Benchmark for TmRhIn (P-62m)

Volume
- calculated, r2SCAN: 20.4 Å³/atom
- calculated, PBE: 20.91 Å³/atom
- expt.: 20.44 Å³/atom (diffraction)